Calculated properties

With DFT-r2SCAN, we obtain for Cd6LaSc (No. 123) a DOS near EF (about ±0.2 eV) of 0.374 states/eV per atom.
Calculations on Y3PdNiCuSi3 (No. 174) (under biaxial strain of -2.4% in the (0001) plane) with CHGNet 0.3.0 (machine-learned potential) yield a cell volume per atom of 18 Å³ per atom.
With PET-OMAD-S (machine-learned potential), we obtain for ordered Ta3W0.5Mo0.5 (No. 139) a lowest zone-center optical phonon frequency (negative if imaginary) of 76.99 cm-1.
With DFT-r2SCAN, we obtain for Ge6Si3C (R3m) a length of lattice vector a of 3.827 Å, a length of lattice vector c of 46.88 Å, a D_calc of 4.459 g/cc, a nearest-neighbor distance averaged over all atoms of 2.282 Å, a min. C–1NN distance of 1.989 Å and a longest C bond length in the first coordination shell of 1.989 Å.
With DFT-PBEsol, we obtain for Sr2RuPbO6 (P4/mmm) a cell volume per atom of 14 Å³ per atom.
Calculations on epsilon-oxygen (P = 6 GPa) with optB88-vdW yield a cell volume per atom of 10 Å³ per atom.
With DFT-HSE06, we obtain for SrSnZr2O6 (No. 146) (P = 4 GPa) a calculated band gap of 3.8 eV.
With DFT-r2SCAN, we obtain for ordered Sc0.2Al0.8N (No. 44) a calculated band gap of 3.3 eV. As measured, Sc0.2Al0.8N (alloy, P63mc) has a band gap of 5.0 eV (film, absorption edge from spectroscopic ellipsometry).
With DFT-r2SCAN, we obtain for Ba2TiO3H (No. 71) a bulk modulus of 95 GPa.
Calculations on C4F6 (R-3m) with HSE06+D3(BJ) (remark: doubtful) yield a me* of 4.07 m_0.
With DFT-HSE06, we obtain for Ba2BiBr (No. 166) a length of lattice vector a of 5.067 Å, a length of lattice vector c of 23.68 Å, a D_calc of 5.332 g/cc and a nearest-neighbor distance averaged over all atoms of 3.494 Å.
With MACE-MPA-0 (machine-learned potential), we obtain for MnAl6Ge2 (No. 189) (lattice parameters set to MnAl6Si2 values) a bulk modulus of 116 GPa.